First-principles data

compound  symmetry  functional  E_form [eV atom⁻¹]  experiment
MnSe  Cmcm, no. 63  GGA-PBE  -0.40  MnSe (Fm-3m): formation enthalpy = -156.5 kJ/mol (powder, 298 K, Knudsen effusion at 1414-1628 K)
Au2Y3  R-3, no. 148  r²SCAN  -0.77  -
Li2PdO2  P-4m2  r²SCAN  -1.39  -
Bi2O3  P4_2/mnm, no. 136  r²SCAN+rVV10  -1.25  Bi2O3 (P21/c): formation enthalpy = -573.9 kJ/mol